{"formula": "Ca3SiO", "sg": "Imma", "case": "+2% isotropic strain within the (001) plane", "expt.": "unstrained Ca3SiO (Imma): band gap 0.87 eV (powder, diffuse reflectance)", "xc": "SCAN0", "calculated smallest valence-to-conduction band gap at the same k-point [eV]": 1.282}
{"formula": "Ca5Pd", "sg": "P-62m", "xc": "optB88-vdW", "mean atomic volume [Å³ per atom]": 32.1}
{"formula": "Al4GaN5", "sg": "Immm", "case": "-2.4% biaxial strain in the (001) plane", "xc": "r2SCAN+D4", "static dielectric constant ε0": 18.2}
{"formula": "B2Al4P5As", "sg": "P3m1", "xc": "DFT-HSE06", "calculated smallest valence-to-conduction band gap at the same k-point [eV]": 1.462}
{"formula": "In2AlGaTe2Se2", "sg": "P1", "xc": "DFT-r2SCAN", "electron effective mass m* [mₑ]": 0.31}
{"formula": "Be2Mg2Se3Te", "sg": "R3m", "case": "-2% uniaxial strain along [1-100]", "xc": "DFT-PBEsol", "energy difference ΔE with respect to the unstrained lattice [meV/atom]": 1.870, "uniaxial tensile stress (negative in compression) [GPa]": -1.320}
{"formula": "SrSn2S3", "sg": "P-3m1", "xc": "PET-MAD-S 1.6 (machine-learned potential)", "formation energy from the elements [eV/atom]": -1.09}
{"formula": "BaSr2MgSi2O8", "sg": "P-3m1", "xc": "DFT-r2SCAN", "mean atomic volume [Å³ per atom]": 13.1}
{"formula": "ZnPdP", "sg": "F-43m", "xc": "RPA@r2SCAN", "formation energy from the elements [eV/atom]": -0.19}
{"formula": "ordered CdS0.5Se0.5", "sg": "P-4m2", "case": "+1.5% isotropic strain within the (110) plane", "xc": "TASK", "calculated smallest valence-to-conduction band gap at the same k-point [eV]": 2.127}
{"formula": "Mn2Co4In5Ga", "sg": "I4/mmm", "xc": "HSEsol", "remark": "doubtful", "mixing enthalpy with respect to P4/mmm MnCo2Ga3 and P4/mmm MnCo2In3 [meV/atom]": 20.86}
{"formula": "Ga2BiSbS4", "sg": "P2", "xc": "DFT-PBEsol", "transverse wave speed cT in a polycrystalline solid [km/s]": 1.861, "Debye temperature derived from elastic moduli [K]": 223.9}
{"formula": "ordered Cs0.5K1.5Se", "sg": "P-4m2", "xc": "PET-MAD-S 1.6 (machine-learned potential)", "mean atomic volume [Å³ per atom]": 41.0}
{"formula": "Mo4GaC2As", "sg": "P-6m2", "xc": "DFT-PBEsol", "bulk resistivity at room temperature [micro-ohm cm]": 43.5}
{"formula": "Hf2MoAg", "sg": "Fm-3m", "xc": "DFT (LDA)", "formation energy from the elements [eV/atom]": -0.09}
{"formula": "MnHfO3", "sg": "R-3", "xc": "vdW-DF2", "maximum local spin moment [μB]": 4.521}
{"formula": "MgZnCdSe3", "sg": "P1", "xc": "DFT (LDA)", "electron effective mass m* [mₑ]": 0.10}
{"formula": "Ba2SrSb2", "sg": "P-3m1", "case": "on the lattice of Ba2SrBi2", "xc": "revTPSS", "calculated energy band gap [eV]": 0.43}
{"formula": "MgPb3Se3Te", "sg": "R3m", "xc": "DFT-PBEsol", "formation energy from the elements [eV/atom]": -0.52}
{"formula": "rhombohedral BaTiO3", "sg": "R3m", "expt.": "volume 12.84 Å³/atom (diffraction)", "xc": "optB86b-vdW", "mean atomic volume [Å³ per atom]": 12.9}
{"formula": "Zn5Ag", "sg": "P4/mmm", "case": "on the lattice of Au5Ag", "xc": "DFT-r2SCAN", "average nearest-neighbor distance [Å]": 2.873, "average nearest-neighbor distance at the 12-coordinate Zn site [Å]": 2.903}
{"formula": "Cu2CdSiSTe3", "sg": "Cm", "xc": "DFT-r2SCAN", "mean atomic volume [Å³ per atom]": 25.5}
{"formula": "HfTiNS", "sg": "P63mc", "xc": "DFT-PBEsol", "elastic stiffness c33 [GPa]": 347.3, "elastic stiffness c44 [GPa]": 151.1, "ν_VRH": 0.241, "polycrystalline longitudinal sound velocity [km/s]": 6.374, "transverse wave speed cT in a polycrystalline solid [km/s]": 3.721, "Debye temperature derived from elastic moduli [K]": 523.2}
{"formula": "LaTaO4", "sg": "Cmc21", "case": "+2% uniaxial strain along [010], other dimensions held", "xc": "SevenNet-0 (machine-learned potential)", "energy difference ΔE with respect to the unstrained lattice [meV/atom]": 2.043, "uniaxial tensile stress (negative in compression) [GPa]": 2.262}